{"formula": "AgCuZnGeTe4", "sg": "I-4", "xc": "HSE06", "modulus of rigidity (Hill average) [GPa]": 20.82, "Young's modulus E in the Hill approximation [GPa]": 54.48, "C11 [GPa]": 65.61, "C12 [GPa]": 38.42, "C13 [GPa]": 38.50, "C33 [GPa]": 64.80}
{"formula": "cadmium cyanamide", "sg": "I4̄m2, No. 119", "xc": "PBEsol", "C13 [GPa]": 73.88, "C33 [GPa]": 197.2, "C44 [GPa]": 7.83, "Poisson's ratio (Hill)": 0.429, "polycrystalline longitudinal sound velocity [km/s]": 4.502, "polycrystalline shear wave velocity [km/s]": 1.583}
{"formula": "YTiGe", "sg": "P4/nmm, No. 129", "xc": "MS0", "V/N [Å^3/atom]": 21, "measured": "volume = 20.85 Å³/atom (diffraction)"}
{"formula": "Sn4Si3Ge", "sg": "Cm", "xc": "PET-MAD-S 1.6 (machine-learned potential)", "polycrystalline longitudinal sound velocity [km/s]": 4.555, "polycrystalline shear wave velocity [km/s]": 2.591, "Debye temperature derived from elastic moduli [K]": 283.4}
{"formula": "BaMg₂Pt", "sg": "R3m, No. 160", "xc": "HSE06", "calculated energy gap [eV]": 0.0}
{"formula": "Ra₄SbP₃H₄", "sg": "R3m, No. 160", "xc": "PBEsol", "electron effective mass [m0]": 0.52}
{"formula": "wolframite-type scandium niobate", "sg": "P2/c, No. 13", "case": "+3% equibiaxial strain in (001)", "xc": "PBEsol", "V/N [Å^3/atom]": 12}
{"formula": "InSn", "sg": "P4/mmm, No. 123", "xc": "PBEsol", "E_form [eV atom⁻¹]": 0.0}